DFT results

Q: What does rVV10 give for GaBr (No. 12) (on the lattice of GaCl)?
A: The wavenumber of the lowest-lying optical phonon at the Brillouin zone centre (negative if imaginary) is 12.31 1/cm.

Q: What does GFN1-xTB (tight binding) give for TiO2 (Pna21) (+2% uniaxial strain along [010])?
A: The average volume per atom is 21.3 A^3/atom.
Experiment gives unstrained TiO2 (P42/mnm) a volume of 10.41 Å³/atom (diffraction).

Q: What does GGA-PBEsol give for NaAgGa2O4 (No. 166) (1 + 1 superlattice) (remark: doubtful: the gap is so narrow that the bands may be inverted)?
A: The CBM effective mass is 0.30 m_0.

Q: What does GGA-PBEsol give for LiAg2NbSe3S (Cm)?
A: The formation enthalpy is -0.62 eV/atom.

Q: What does HISS give for Ba3SnO4 (I4/mmm)?
A: The average volume per atom is 19.4 A^3/atom.

Q: What does r²SCAN give for LaZn2P2 (No. 139) (on the lattice of LaCu2P2)?
A: The c-axis resistivity–mean free path product is 12.03 10⁻¹⁶ Ω m².

Q: What does r²SCAN give for BaSnTe (No. 187)?
A: The volumetric mass density is 5.796 g/cc, the mean NN distance is 3.310 angstrom, the unit-cell parameter a is 5.305 angstrom, the cell parameter along the c axis is 4.509 angstrom and the mean Sn-site bond distance (CN = 3) is 3.063 angstrom.

Q: What does HSE06 give for Mg2NbZn3 (No. 123)?
A: The calculated band-gap energy is 0.00 eV.

Task: estimate the GGA-PBEsol result for ZrRu3Si2 (No. 191).
Answer: volumetric mass density 8.287 g/cc, mean NN distance 2.502 angstrom, unit-cell parameter a 5.368 angstrom, cell parameter along the c axis 3.619 angstrom and mean Ru-site bond distance (CN = 8) 2.533 angstrom

Task: estimate the LDA result for HfSi (No. 225).
Answer: density of states N(E) averaged over approximately E_F ± 0.2 eV 0.262 states/eV per atom, average electron speed at the Fermi level 4.469 10⁵ m/s and ΔE relative to Pnma 293.9 meV per atom

Q: What does GGA-PBEsol give for ZrTiAs2 (No. 166)?
A: The density of states N(E) averaged over approximately E_F ± 0.2 eV is 0.617 states/eV per atom, the average electron speed at the Fermi level is 4.374 10⁵ m/s, the G_Hill is 66.67 GPa, the Hill-averaged Young's modulus is 170.3 GPa, the C11 is 213.3 GPa and the C12 is 68.16 GPa.

Task: estimate the r²SCAN result for Al2PAs (No. 160).
Answer: volumetric mass density 3.067 g/cc, mean NN distance 2.392 angstrom, unit-cell parameter a 3.940 angstrom, cell parameter along the c axis 19.31 angstrom and mean Al-site bond distance (CN = 4) 2.414 angstrom

Task: estimate the r²SCAN+D3(BJ) result for YFI2 (P63/mmc).
Answer: average volume per atom 28.1 A^3/atom

Task: estimate the r²SCAN result for BaAl2Ge2 (Fmmm) (remark: doubtful: it relaxed to a cell whose proportions differ from the given one's by over 8%).
Answer: average volume per atom 23.8 A^3/atom
As measured, BaAl2Ge2 (I4/mmm) has a volume of 23.56 Å³/atom (diffraction).

Task: estimate the r²SCAN result for CuO (P3m1) (remark: doubtful: a missing or small moment may come from starting with too little spin, or none).
Answer: density of states N(E) averaged over approximately E_F ± 0.4 eV 1.095 states/eV per atom

Task: estimate the PET-OMAD-S (machine-learned potential) result for In2Al2AsSb3 (P3m1).
Answer: bulk modulus B_0 48 GPa